{"compound": "A15 Nb3Al", "space_group": "Pm-3n", "measured": "a = 5.187 Å (experimental column of Table I)", "method": "RPBE", "remark": "the lattice has imaginary phonons at 295 K in one or more functionals", "a-axis length [Å]": 5.2273}